tetragonal CrO6Sr2Zr [I4/m, #87] by HSE06 -> formation enthalpy -2.91 eV atom⁻¹
orthorhombic GeSe6Si2 [Fdd2, #43] by r2SCAN+rVV10 -> formation enthalpy -0.43 eV atom⁻¹
SrTiN2 [P4/nmm] by r2SCANh -> formation enthalpy -1.63 eV atom⁻¹
alpha-Ta2C [P-3m1] by r2SCAN -> formation enthalpy -0.69 eV atom⁻¹; vs expt.: formation enthalpy = -200 kJ/mol (give or take 0.033, derived from data at 1,740 to 1,900 K, at 298 K, from equilibrium pressures of CO)